{"compound": "InAs(0 0 1)", "space_group": "Pa3̄, cubic", "system": "11.3 Å thick film", "experimental value": "bulk InAs (F-43m): band gap 0.36 eV", "method": "HSE03", "calculated minimum direct band gap [eV]": 0.722}
{"compound": "Zn₃MgS₂Se₂(112̄0)", "space_group": "P3m1, trigonal", "system": "7.8 Å thick film", "method": "DFT (PBEsol)", "specific surface energy [J m-2]": 0.37}
{"compound": "CoMnB₂", "space_group": "Pmc2₁, orthorhombic", "method": "r2SCAN meta-GGA", "remark": "doubtful: it includes the strain energy of another functional's geometry", "formation energy from the elements [eV/atom]": -0.32}
{"compound": "MnCl₂", "space_group": "Ccce, orthorhombic", "system": "neutral Mn vacancy, 24 atoms/cell", "method": "vdW-DF-cx", "calculated largest energy gap near the Fermi level [eV]": 1.209, "calculated energy of the lowest unoccupied state relative to the highest occupied state [eV]": 0.307}
{"compound": "Mg2PBr", "space_group": "R3m", "system": "(11-20) surface, 16.9 Å film", "method": "DFT (PBE)", "VBM depth below vacuum [eV]": 5.03}
{"compound": "HfZrO4", "space_group": "P21/c", "method": "HSE06@PBE", "calculated electronic band gap [eV]": 5.69}
{"compound": "Bi₂Sb₄Te₉", "space_group": "C2/m, monoclinic", "system": "2D form, number of layers: 1", "method": "PBE+D3(BJ)", "average nearest-neighbour interatomic distance [Å]": 3.029, "vertical height h between the lowest and highest atoms [Å]": 7.585, "a-axis lattice constant [Å]": 4.270, "cell length b [Å]": 22.25}
{"compound": "PdTe₂", "space_group": "Pa3̄, cubic", "experimental value": "PdTe2 (P-3m1): volume 23.90 Å³/atom (113 K, diffraction)", "method": "DFT (PBEsol)", "cell volume per atom [Å³ per atom]": 23.7}
{"compound": "AgBiOCl2", "space_group": "Cmcm", "system": "sheet, 2 layers", "method": "r2SCAN+D3(BJ)", "remark": "doubtful: the cells may differ in a second way, such as a distortion that only some of them made, so their differences needn't come from the stated change", "conduction band minimum below the vacuum level [eV]": 3.75}
{"compound": "L12 Ni₃Cu(1 1 1)", "system": "4.0 Å thick film", "method": "PET-OMat-S (machine-learned potential)", "specific surface energy [J m-2]": 1.89}
{"compound": "Na₃BSeS₂", "space_group": "C2/c, monoclinic", "method": "LDA+SOC", "conduction-band effective mass [m0]": 1.14}
{"compound": "Au", "experimental value": "volume 16.88 Å³/atom (293 K, diffraction)", "method": "EAM (force field)", "cell volume per atom [Å³ per atom]": 17.0}
{"compound": "LaGeSi(1 0 0)", "space_group": "I4̄m2, tetragonal", "system": "6.4 Å thick film", "method": "DFT (PBE)", "specific surface energy [J m-2]": 0.91}
{"compound": "LuF₃(101̄0)", "space_group": "P3̄m1, trigonal", "system": "6.7 Å thick film", "method": "DFT (PBEsol)", "specific surface energy [J m-2]": 0.31}
{"compound": "Nb", "space_group": "Im-3m", "system": "(111) surface, 6.7 Å film", "experimental value": "Nb (Im-3m): mean surface energy 2.1 J/m² (high temperature, printed temperature unit doubtful)", "method": "DFT-LDA", "remark": "doubtful: it includes the strain energy of another functional's geometry", "specific surface energy [J m-2]": 2.68}
{"compound": "β-TaNO", "space_group": "P21/c", "system": "(010) surface, 5.1 Å film", "experimental value": "bulk TaNO (P21/c): smallest direct gap 2.67 eV (powder, optical)", "method": "WC", "calculated minimum direct band gap [eV]": 0.769}